{"compound": "willemite-II silicon nitride", "system": "under biaxial strain of +1% in the (001) plane", "method": "PBE", "density [g/cm³]": 3.379, "mean distance to the nearest neighbour [Å]": 1.760, "shortest distance from N to its first shell of neighbours [Å]": 1.760, "longest distance from N to its first shell of neighbours [Å]": 1.764, "strain normal to the (001) plane [%]": -1.019, "experimental value": "unstrained Si3N4 (hexagonal): density 3180 kg/m³"}
{"compound": "CsAuCuBr3", "space_group": "Ama2", "method": "PBE", "density [g/cm³]": 5.045, "mean distance to the nearest neighbour [Å]": 2.691, "lattice constant a [Å]": 6.196, "lattice constant b [Å]": 14.29, "lattice constant c [Å]": 9.414, "mean distance from the Br site to its first shell of neighbours [Å]": 2.713}
{"compound": "CdZnSn2Sb4", "space_group": "Ama2", "method": "PBE", "density [g/cm³]": 5.424, "mean distance to the nearest neighbour [Å]": 2.737, "lattice constant a [Å]": 9.173, "lattice constant b [Å]": 9.182, "lattice constant c [Å]": 13.12}
{"compound": "cubic indium nitride", "method": "PBE", "density [g/cm³]": 6.689, "mean distance to the nearest neighbour [Å]": 2.182, "lattice constant a [Å]": 5.039, "shortest distance from In to another atom [Å]": 2.182, "experimental value": "density 6.97 g/cm³ (cubic, X-ray), a = 4.98 Å (cubic, 300 K)"}
{"compound": "ZrTa7Si8", "space_group": "Pmmm", "method": "PBEsol", "density [g/cm³]": 10.48, "mean distance to the nearest neighbour [Å]": 2.586, "lattice constant a [Å]": 4.645, "lattice constant b [Å]": 7.185, "lattice constant c [Å]": 7.514, "mean distance from the Ta site to its 12 nearest neighbours [Å]": 2.838}
{"compound": "PbSrZr2O6", "space_group": "P4/mmm", "method": "r2SCAN", "density [g/cm³]": 6.633, "mean distance to the nearest neighbour [Å]": 2.245, "lattice constant a [Å]": 4.155, "lattice constant c [Å]": 8.314, "shortest distance from Pb to another atom [Å]": 2.938}
{"compound": "Cs2ScAgCl6", "space_group": "P4/mmm", "system": "P4/mmm chemical order, 67% hetero-pairs", "method": "PBEsol", "density [g/cm³]": 3.753, "mean distance to the nearest neighbour [Å]": 2.709}
{"compound": "cubic lanthanum aluminate", "system": "under biaxial strain of +1% in the (001) plane", "method": "PBE", "density [g/cm³]": 6.330, "mean distance to the nearest neighbour [Å]": 2.067, "shortest distance from Al to its first shell of neighbours [Å]": 1.892, "longest distance from Al to its first shell of neighbours [Å]": 1.925, "strain normal to the (001) plane [%]": -0.729, "experimental value": "unstrained LaAlO3 (pseudocubic perovskite, R-3c): density 6.51 g/cm³ (single crystal, 298 K)"}
{"compound": "Pb2ZnS2Se", "space_group": "Cm", "method": "PBE", "remark": "doubtful: the cell's symmetry or starting geometry may have kept it from a lower structure", "density [g/cm³]": 6.886, "mean distance to the nearest neighbour [Å]": 2.709, "lattice constant a [Å]": 7.182, "lattice constant b [Å]": 3.959, "lattice constant c [Å]": 10.57, "β of the conventional cell [°]": 92.78}
{"compound": "rock-salt germanium carbide", "system": "under biaxial strain of -1.5% in the (001) plane", "method": "r2SCAN", "density [g/cm³]": 6.947, "mean distance to the nearest neighbour [Å]": 2.142, "shortest distance from C to its first shell of neighbours [Å]": 2.142, "longest distance from C to its first shell of neighbours [Å]": 2.206, "strain normal to the (001) plane [%]": 1.450}
{"compound": "Rh3Pb2Te2", "space_group": "R-3m", "method": "r2SCAN", "density [g/cm³]": 10.52, "mean distance to the nearest neighbour [Å]": 2.698, "lattice constant a [Å]": 5.839, "lattice constant c [Å]": 15.69, "mean distance from the Te site to its 3 nearest neighbours [Å]": 2.571}
{"compound": "BaPbF2Cl2", "space_group": "R-3m", "method": "PBE", "density [g/cm³]": 4.655, "mean distance to the nearest neighbour [Å]": 2.843, "lattice constant a [Å]": 4.441, "lattice constant c [Å]": 28.41, "mean distance from the Pb site to its 6 nearest neighbours [Å]": 2.677}
{"compound": "Au3Ag3Sb2", "space_group": "Pmm2", "method": "PBEsol", "density [g/cm³]": 12.52, "mean distance to the nearest neighbour [Å]": 2.865, "lattice constant a [Å]": 3.137, "lattice constant b [Å]": 9.274, "lattice constant c [Å]": 5.279, "mean distance from the Sb site to its 12 nearest neighbours [Å]": 3.063}
{"compound": "ScGa2In3N6", "space_group": "Cm", "method": "PBEsol", "density [g/cm³]": 6.143, "mean distance to the nearest neighbour [Å]": 2.028, "lattice constant a [Å]": 12.54, "lattice constant b [Å]": 3.393, "lattice constant c [Å]": 8.045, "β of the conventional cell [°]": 104.5}
{"compound": "TiSi2O6", "space_group": "C222", "method": "PBE", "density [g/cm³]": 2.319, "mean distance to the nearest neighbour [Å]": 1.648, "lattice constant a [Å]": 5.171, "lattice constant b [Å]": 9.474, "lattice constant c [Å]": 5.847, "mean distance from the Ti site to its 4 nearest neighbours [Å]": 1.810}
{"compound": "H3ScO3", "space_group": "P21/c", "method": "PBE+D3(BJ)", "density [g/cm³]": 2.527, "mean distance to the nearest neighbour [Å]": 1.150, "lattice constant a [Å]": 4.816, "lattice constant b [Å]": 9.621, "lattice constant c [Å]": 5.532, "β of the conventional cell [°]": 100.2, "experimental value": "H3ScO3 (Im-3): density 2.65 g/cm³"}
{"compound": "SbSI (antimony sulfoiodide)", "space_group": "Pnma", "system": "optimized starting from the Pna2_1 phase", "method": "PBE+D3(BJ)", "density [g/cm³]": 5.395, "mean distance to the nearest neighbour [Å]": 2.711, "lattice constant a [Å]": 8.433, "lattice constant b [Å]": 4.056, "lattice constant c [Å]": 10.10, "shortest distance from Sb to another atom [Å]": 2.507, "experimental value": "density 5.33 g/cm³ (308 K, X-ray), a = 8.52, b = 4.1, c = 10.13 Å (diffraction, on the paper's own axes)"}
{"compound": "Lu2O2S (lutetium oxysulfide)", "space_group": "P-3m1", "method": "PBE", "density [g/cm³]": 8.725, "mean distance to the nearest neighbour [Å]": 2.351, "lattice constant a [Å]": 3.733, "lattice constant c [Å]": 6.529, "mean distance from the Lu site to its 4 nearest neighbours [Å]": 2.241, "experimental value": "density 8.9 g/cm³, a = 3.69, c = 6.47 Å (hexagonal)"}
{"compound": "ZnMnNiO4", "space_group": "Imma", "method": "PBE", "density [g/cm³]": 5.573, "mean distance to the nearest neighbour [Å]": 1.937, "lattice constant a [Å]": 5.841, "lattice constant b [Å]": 5.849, "lattice constant c [Å]": 8.477, "mean distance from the Mn site to its 6 nearest neighbours [Å]": 1.932}
{"compound": "InAl2P3", "space_group": "I-4m2", "method": "LDA", "density [g/cm³]": 3.355, "mean distance to the nearest neighbour [Å]": 2.388, "lattice constant a [Å]": 3.940, "lattice constant c [Å]": 16.68, "mean distance from the P site to its 4 nearest neighbours [Å]": 2.413}
{"compound": "NaYZr2O6", "space_group": "Amm2", "method": "PBE", "density [g/cm³]": 4.545, "mean distance to the nearest neighbour [Å]": 2.091, "lattice constant a [Å]": 8.283, "lattice constant b [Å]": 5.741, "lattice constant c [Å]": 5.998, "mean distance from the Y site to its 5 nearest neighbours [Å]": 2.335}
{"compound": "ReTiMo2Te8", "space_group": "Pmm2", "method": "rVV10", "density [g/cm³]": 7.472, "mean distance to the nearest neighbour [Å]": 2.759, "lattice constant a [Å]": 3.658, "lattice constant b [Å]": 13.89, "lattice constant c [Å]": 6.327, "mean distance from the Re site to its 6 nearest neighbours [Å]": 2.745}
{"compound": "LiAg2Ge", "space_group": "Fm-3m", "method": "PBEsol", "density [g/cm³]": 7.821, "mean distance to the nearest neighbour [Å]": 2.731, "lattice constant a [Å]": 6.306, "mean distance from the Ag site to its 8 nearest neighbours [Å]": 2.731, "experimental value": "a = 6.326 Å (diffraction)"}
{"compound": "L12 NbZn3", "space_group": "Pm-3m", "method": "PBEsol", "density [g/cm³]": 8.230, "mean distance to the nearest neighbour [Å]": 2.742, "lattice constant a [Å]": 3.878, "mean distance from the Nb site to its 12 nearest neighbours [Å]": 2.742, "experimental value": "a = 3.934 Å (cubic, ordered Cu3Au-type arrangement, X-ray powder diffraction)"}
{"compound": "Ba3SnHf2O9", "space_group": "P4/mmm", "method": "PBEsol", "density [g/cm³]": 8.014, "mean distance to the nearest neighbour [Å]": 2.238, "lattice constant a [Å]": 4.153, "lattice constant c [Å]": 12.39, "mean distance from the Sn site to its 6 nearest neighbours [Å]": 2.067}
{"compound": "InAl2As2Sb", "space_group": "Cm", "method": "PBE", "density [g/cm³]": 4.439, "mean distance to the nearest neighbour [Å]": 2.545, "lattice constant a [Å]": 14.09, "lattice constant b [Å]": 4.271, "lattice constant c [Å]": 6.044, "β of the conventional cell [°]": 115.1}
{"compound": "RbW2O6", "space_group": "Fm-3m", "system": "under biaxial strain of -1.5% in the (001) plane", "method": "PBEsol", "density [g/cm³]": 8.005, "mean distance to the nearest neighbour [Å]": 2.008, "shortest distance from O to its first shell of neighbours [Å]": 1.911, "longest distance from O to its first shell of neighbours [Å]": 1.949, "strain normal to the (001) plane [%]": 0.445}
{"compound": "AlAg", "space_group": "C2/m", "method": "PBE", "density [g/cm³]": 6.589, "mean distance to the nearest neighbour [Å]": 2.783, "lattice constant a [Å]": 9.734, "lattice constant b [Å]": 2.941, "lattice constant c [Å]": 4.787, "β of the conventional cell [°]": 97.25}
{"compound": "Pb3HfTi2O9", "space_group": "Cm", "method": "LDA", "density [g/cm³]": 9.154, "mean distance to the nearest neighbour [Å]": 2.005, "lattice constant a [Å]": 9.866, "lattice constant b [Å]": 5.563, "lattice constant c [Å]": 6.874, "β of the conventional cell [°]": 91.23}
{"compound": "RbCsPtI6", "space_group": "F-43m", "method": "PBEsol", "density [g/cm³]": 5.534, "mean distance to the nearest neighbour [Å]": 2.961, "lattice constant a [Å]": 11.21, "mean distance from the Cs site to its 12 nearest neighbours [Å]": 3.967}
{"compound": "HfNbO4", "space_group": "Pmn21", "method": "PBEsol", "density [g/cm³]": 4.685, "mean distance to the nearest neighbour [Å]": 1.948, "lattice constant a [Å]": 3.970, "lattice constant b [Å]": 6.323, "lattice constant c [Å]": 9.472, "mean distance from the Nb site to its 5 nearest neighbours [Å]": 1.981}
{"compound": "Al3N2P", "space_group": "P3m1", "method": "PBEsol", "density [g/cm³]": 2.928, "mean distance to the nearest neighbour [Å]": 1.990, "lattice constant a [Å]": 3.331, "lattice constant c [Å]": 16.52}